Simulation summary

PbSnSe2 (R-3m, #166) by HSE03 => calculated widest gap near the Fermi level 0.246 eV, calculated gap between filled and empty levels 0.246 eV
Ge5SiN8 (F-43m, #216), neutral vacancy on the Ge sublattice (V(Ge)) (4-fold site), 28-atom supercell by DFT (PBEsol) => calculated widest gap near the Fermi level 1.698 eV, calculated gap between filled and empty levels 0.000 eV
Al4P3As (I-42m, #121), -0.5% biaxial strain in the (001) plane by HSE06 hybrid DFT => calculated widest gap near the Fermi level 2.057 eV, calculated gap between filled and empty levels 2.057 eV
Ga3B4As7 (Cm) by DFT (PBEsol) => calculated widest gap near the Fermi level 0.216 eV
Sn2GeSiO8 (P2) by HSE06 hybrid DFT => calculated widest gap near the Fermi level 3.900 eV, calculated gap between filled and empty levels 3.900 eV
HAlO2 (Pa-3, #205), P-on-O substitution (P(O)), 1/16 substitution by DFT (PBEsol) => calculated widest gap near the Fermi level 2.252 eV, calculated gap between filled and empty levels 0.625 eV
Mg2CdSnO4 (Pm, #6), neutral vacancy on the O sublattice (V(O)) (next to 1 Cd, 1 Mg and 2 Sn), 32-atom supercell by HSE06@PBE => calculated widest gap near the Fermi level 0.860 eV, calculated gap between filled and empty levels 0.860 eV
Ba2BiSbO4Cl2 (Amm2, #38), neutral vacancy on the Cl sublattice (V(Cl)) (4-fold site), 30-atom supercell by HSE06 hybrid DFT => calculated widest gap near the Fermi level 2.545 eV, calculated gap between filled and empty levels 0.761 eV, net spin moment of the cell 1 μB, largest spin moment on one atom 0.057 μB
Al2CS (R3m, #160) by HSE06 hybrid DFT => calculated widest gap near the Fermi level 1.698 eV, calculated gap between filled and empty levels 1.698 eV
HfSn3O8 (C2/m, #12) by HSE06@PBE => calculated widest gap near the Fermi level 3.367 eV, calculated gap between filled and empty levels 3.367 eV
Ga2SeS (P-6m2, #187), Br-on-Se substitution (Br(Se)), 1/8 substitution by PBE+D3(BJ) (remark: doubtful: the moment doesn't fit the electron count, so bands are partly filled on this k-mesh) => calculated widest gap near the Fermi level 0.679 eV, calculated gap between filled and empty levels 0.000 eV
L-SbOF by PBE+D3(BJ) => calculated widest gap near the Fermi level 3.238 eV, calculated gap between filled and empty levels 3.238 eV
alpha-Si3N4 (P31c, #159), C-on-N substitution (C(N)) (site 4 of 4), 1/16 substitution by DFT (PBE) => calculated widest gap near the Fermi level 3.185 eV, calculated gap between filled and empty levels 1.122 eV [experimental value: undoped Si3N4 (P31c): optical gap = 5.6 eV (powder, diffuse reflectance edge)]
SrCaSi (Pnma, #62) by r2SCAN meta-GGA => calculated widest gap near the Fermi level 0.677 eV, calculated gap between filled and empty levels 0.677 eV
B4AlNSb4 (Cm, #8), neutral interstitial Li atom (Li(i)), 30-atom supercell by r2SCAN meta-GGA => calculated widest gap near the Fermi level 0.450 eV, calculated gap between filled and empty levels 0.000 eV
TiS3, neutral vacancy on the S sublattice (V(S)) (3-fold site) in a sheet, 32-atom supercell by HSE06 hybrid DFT => calculated widest gap near the Fermi level 1.270 eV, calculated gap between filled and empty levels 1.270 eV